DFT results

Heusler MnCo2Si (Fm-3m, no. 225)
functional: optB86b-vdW
ΔHf: -0.43 eV per atom
observed: formation enthalpy = -169 kJ/mol (at 298 K, by direct synthesis calorimetry)

gamma-dinickel orthosilicate
functional: optB88-vdW
Ni spin moment: 1.55 Bohr magnetons
observed: Ni2SiO4 (Pnma): ordered moment = 2.08 μB (for Ni, 2 K, neutron powder diffraction)

VAgRb2S4 (Fddd, no. 70), on the r2SCAN+rVV10 structure
functional: G0W0@HSE06
computed lowest direct bandgap: 3.07 eV

helvine (Mn4Be3Si3O12S)
functional: r2SCAN+D3
remark: D3 may have made this false
atomic volume: 12.1 Å³/atom
observed: volume = 12.14 Å³/atom (diffraction)

trilead tetraoxide (P42/mbc, no. 135), on the r2SCAN structure
functional: an optimally tuned hybrid with spin-orbit coupling
computed band-gap energy: 2.34 eV
observed: band gap = 2.1 eV (n-type)

α-V2O5 (Pmmn)
functional: r²SCAN
ΔHf: -2.47 eV per atom
observed: formation enthalpy = -373 kcal/mol, or -2.31 eV/atom (298 K)

fluorite-type cobalt disilicide
functional: rev-vdW-DF2
longitudinal sound speed: 7.39 km s⁻¹
transverse speed of sound: 3.69 km s⁻¹
Debye temperature θD: 524 K
observed: Debye temperature = 520 K (calorimetric, low-temperature specific heat)

anglesite (plumbous sulfate)
functional: B3LYP
computed band-gap energy: 5.84 eV